Task: estimate the r2SCAN result for kagome Fe<sub>3</sub>Sn<sub>2</sub>.
Answer: volume 16 Å³/atom

Task: estimate the SCAN result for Dy2O3 in Ia-3.
Answer: volume 15 Å³/atom
When it is measured, the volume is 15.01 Å³/atom (diffraction).

Q: What does r2SCAN give for Hf<sub>2</sub>Ta<sub>4</sub>Rh<sub>5</sub>Ir<sub>2</sub>Sb<sub>7</sub> in No. 1?
A: The volume is 21 Å³/atom.

Task: estimate the HSE06 result for calcium gallium vanadium oxide (Ca<sub>5</sub>Ga<sub>6</sub>V<sub>4</sub>O<sub>24</sub>) in No. 98.
Answer: volume 12 Å³/atom

Q: What does r2SCAN give for potassium sodium oxide (KNaO) in No. 129?
A: The volume is 16 Å³/atom.

Q: What does r²SCAN+U give for KBaPbF5 in P3m1?
A: The volume is 20 Å³/atom.

Task: estimate the r²SCAN+rVV10 result for Li6MgTe4 in Fd-3m.
Answer: volume 25 Å³/atom

Q: What does HSE06 give for ordered Sr<sub>0.5</sub>Ca<sub>0.5</sub>SO<sub>4</sub> in No. 2?
A: The volume is 13 Å³/atom.

Task: estimate the r²SCAN+rVV10 result for barium lead oxide (Ba<sub>3</sub>Pb<sub>2</sub>O<sub>3</sub>) in No. 63.
Answer: volume 23 Å³/atom

Q: What does r2SCAN give for yttrium niobium carbide (YNb<sub>2</sub>C<sub>3</sub>) in No. 164?
A: The volume is 13 Å³/atom.

Task: estimate the r2SCAN result for lutetium tungsten nitride (LuWN<sub>3</sub>) in No. 60.
Answer: volume 15 Å³/atom

Task: estimate the r2SCAN result for lithium hafnium titanium nitride (Li<sub>6</sub>Hf<sub>2</sub>TiN<sub>6</sub>) in No. 157.
Answer: volume 10 Å³/atom